First-principles data

We ran r²SCAN on SnAg2Se2Te [#36] and found that its a-axis lattice constant is 12.89 Å, its b-axis lattice constant is 7.614 Å, its cell parameter along the c axis is 7.280 Å, its crystallographic density Dx is 5.764 g/cm3, its mean NN distance is 2.613 Å and its average distance from Se to its 4 nearest neighbors is 2.620 Å.
When Al4Ga2N3As3 [#8] (uniaxial [100] strain of +0.8%) is calculated with PBEsol, the a-axis lattice constant is 13.43 Å, the b-axis lattice constant is 3.532 Å, the cell parameter along the c axis is 8.431 Å, the crystallographic density Dx is 4.428 g/cm3, the mean NN distance is 2.091 Å and the shortest N–X distance (X in the first shell) is 1.873 Å.
We ran r²SCAN on the La-Nb-Al compound LaNb2Al4 [#139] and found that its a-axis lattice constant is 7.044 Å, its cell parameter along the c axis is 5.476 Å, its crystallographic density Dx is 5.289 g/cm3 and its mean NN distance is 2.766 Å.
When erbium bismuth sulfide (Er2BiS2) [#139] is calculated with PBEsol (remark: doubtful), the a-axis lattice constant is 4.559 Å and the cell parameter along the c axis is 12.66 Å.
We ran r²SCAN on Ge5SiN8 [#216] (+0.75% biaxial strain parallel to (111)) and found that its a-axis lattice constant is 8.171 Å, its crystallographic density Dx is 6.128 g/cm3, its mean NN distance is 1.887 Å, its shortest N–X distance (X in the first shell) is 1.811 Å, its distance from nitrogen to the furthest atom in its first coordination sphere is 2.015 Å and its strain perpendicular to the (111) plane is -0.220 %.
Experimentally, HfCuSn (P63mc) has a = 4.437, c = 6.387 Å (polycrystal, powder X-ray diffraction). When the Hf-Cu-Sn compound HfCuSn [#186] is calculated with r²SCAN, the a-axis lattice constant is 4.446 Å, the cell parameter along the c axis is 6.433 Å, the crystallographic density Dx is 10.88 g/cm3, the mean NN distance is 2.681 Å, the shortest Sn–X distance (X in the first shell) is 2.608 Å and the distance from tin to the furthest atom in its first coordination sphere is 3.048 Å.
We ran r²SCAN on SrRu2SiP [I4mm] and found that its a-axis lattice constant is 4.144 Å, its cell parameter along the c axis is 10.49 Å, its crystallographic density Dx is 6.434 g/cm3, its mean NN distance is 2.524 Å and its average distance from P to its 4 nearest neighbors is 2.321 Å.
When cesium yttrium thallium selenide (CsY2TlSe4) [#187] is calculated with r²SCAN, the a-axis lattice constant is 4.202 Å, the cell parameter along the c axis is 16.11 Å, the crystallographic density Dx is 5.599 g/cm3, the mean NN distance is 3.031 Å, the shortest Tl–X distance (X in the first shell) is 3.338 Å and the distance from thallium to the furthest atom in its first coordination sphere is 3.338 Å.
We ran r²SCAN on HfZrO4 [Cmmm] (+0.5% biaxial strain in the (100) plane) and found that its a-axis lattice constant is 6.828 Å, its b-axis lattice constant is 6.892 Å, its cell parameter along the c axis is 3.249 Å, its crystallographic density Dx is 7.249 g/cm3, its mean NN distance is 2.087 Å and its shortest Hf–X distance (X in the first shell) is 2.075 Å.
We ran r²SCAN on Ba4AsP [#123] and found that its a-axis lattice constant is 5.495 Å, its cell parameter along the c axis is 7.750 Å, its crystallographic density Dx is 4.649 g/cm3 and its mean NN distance is 3.344 Å.
When Ru4CoAl5 [P4/mmm] is calculated with r²SCAN, the a-axis lattice constant is 2.960 Å, the cell parameter along the c axis is 14.74 Å, the crystallographic density Dx is 7.692 g/cm3 and the mean NN distance is 2.553 Å.
When Ni2PtPdGeSi [#99] is calculated with r²SCAN, the a-axis lattice constant is 3.577 Å, the cell parameter along the c axis is 6.120 Å, the crystallographic density Dx is 11.02 g/cm3, the mean NN distance is 2.345 Å, the average distance from Pt to its 13 nearest neighbors is 2.781 Å and the average distance from Pd to its 13 nearest neighbors is 2.833 Å.
We ran r²SCAN on magnesium zinc cadmium telluride (MgZnCd2Te4) [#8] (+3% biaxial strain parallel to (010)) and found that its a-axis lattice constant is 15.53 Å, its b-axis lattice constant is 4.427 Å, its cell parameter along the c axis is 8.108 Å, its crystallographic density Dx is 4.989 g/cm3, its mean NN distance is 2.773 Å and its shortest Cd–X distance (X in the first shell) is 2.842 Å.
We ran HSE06 on Be5STe4 [#44] and found that its a-axis lattice constant is 3.880 Å, its b-axis lattice constant is 19.41 Å, its cell parameter along the c axis is 5.458 Å, its crystallographic density Dx is 4.748 g/cm3, its mean NN distance is 2.305 Å and its mean Be NN distance is 2.258 Å.
We ran r²SCAN on Mo6IrAl [Pm-3] and found that its a-axis lattice constant is 4.959 Å, its crystallographic density Dx is 10.82 g/cm3 and its mean NN distance is 2.531 Å.
When yttrium scandium aluminum nitride (YSc2AlN4) [#65] is calculated with r²SCAN, the a-axis lattice constant is 6.342 Å, the b-axis lattice constant is 9.076 Å, the cell parameter along the c axis is 3.183 Å, the crystallographic density Dx is 4.745 g/cm3, the mean NN distance is 2.206 Å and the shortest Sc–X distance (X in the first shell) is 2.248 Å.
We ran r²SCAN on tungsten molybdenum titanium carbide (WMoTiC3) [#174] and found that its a-axis lattice constant is 5.095 Å, its cell parameter along the c axis is 2.797 Å, its crystallographic density Dx is 9.605 g/cm3 and its mean NN distance is 2.189 Å.
When Ga2BN2P [#44] (uniaxial [001] strain of +1%) is calculated with r²SCAN, the a-axis lattice constant is 3.198 Å, the b-axis lattice constant is 9.289 Å, the cell parameter along the c axis is 4.720 Å, the crystallographic density Dx is 4.956 g/cm3, the mean NN distance is 1.792 Å and the shortest P–X distance (X in the first shell) is 1.992 Å.
We ran r²SCAN on ZnCd2SSe2 [#44] and found that its a-axis lattice constant is 4.119 Å, its b-axis lattice constant is 12.55 Å, its cell parameter along the c axis is 5.902 Å, its crystallographic density Dx is 5.226 g/cm3 and its mean NN distance is 2.464 Å.
In the lab, RuBaO3 (R-3m) shows a = 5.737, c = 21.593 Å (9-layer polytype, single crystal, 90 K, single-crystal X-ray diffraction). When 9R-RuBaO3 is calculated with r²SCAN, the a-axis lattice constant is 5.752 Å, the cell parameter along the c axis is 21.55 Å, the crystallographic density Dx is 6.934 g/cm3, the mean NN distance is 2.166 Å, the shortest Ba–X distance (X in the first shell) is 2.876 Å and the distance from barium to the furthest atom in its first coordination sphere is 2.982 Å.
When BN (r-BN, R3m) at ambient pressure is measured, a = 2.504, c = 10.01 Å. When BN (rhombohedral, R3m) at ambient pressure is measured, the density is 2.25 g/cm³. When r-BN [#160] (at p = 3 GPa) is calculated with r2SCAN+rVV10, the a-axis lattice constant is 2.496 Å, the cell parameter along the c axis is 9.170 Å, the crystallographic density Dx is 2.499 g/cm3, the mean NN distance is 1.441 Å, the shortest N–X distance (X in the first shell) is 1.441 Å and the distance from nitrogen to the furthest atom in its first coordination sphere is 1.441 Å.
In experiments on unstrained SiO2 (amorphous, fused quartz glass), the density is 2.2 g/cm³ (293 K). We ran r²SCAN on SiO2 [#72] (-1.2% biaxial strain parallel to (010)) and found that its a-axis lattice constant is 4.791 Å, its b-axis lattice constant is 10.82 Å, its cell parameter along the c axis is 8.822 Å, its crystallographic density Dx is 2.618 g/cm3, its mean NN distance is 1.607 Å and its shortest Si–X distance (X in the first shell) is 1.604 Å.
We ran r²SCAN on Y2CuZnAs2O2 [P-4m2] (+1.6% biaxial strain in the (110) plane) and found that its a-axis lattice constant is 3.875 Å, its cell parameter along the c axis is 9.146 Å, its crystallographic density Dx is 5.910 g/cm3, its mean NN distance is 2.373 Å, its shortest As–X distance (X in the first shell) is 2.511 Å and its distance from arsenic to the furthest atom in its first coordination sphere is 2.511 Å.
When cadmium mercury telluride (CdHg5Te6) [#156] (uniaxial [0001] strain of +1.6%) is calculated with r²SCAN, the a-axis lattice constant is 4.627 Å, the cell parameter along the c axis is 23.12 Å, the crystallographic density Dx is 7.286 g/cm3, the mean NN distance is 2.851 Å, the shortest Te–X distance (X in the first shell) is 2.845 Å and the distance from tellurium to the furthest atom in its first coordination sphere is 2.865 Å.